DFT results

At the PBEsol level, Ti2N2O [Cmc21] shows an electron band mass of 0.91 m_e.

According to PBEsol, RbOs$_2$O$_6$ [Fd$\bar{3}$m, No. 227] has a lattice parameter a of 10.12 angstrom, a density of 7.210 g/cm³, a nearest-neighbor distance averaged over all atoms of 2.042 angstrom, a minimum distance from Rb to its nearest neighbors of 3.137 angstrom and a longest Rb–neighbour distance in the first coordination sphere of 3.137 angstrom. As measured, RbOs2O6 (Fd-3m) has a = 10.114 Å (beta-pyrochlore, 300 K, structural refinement).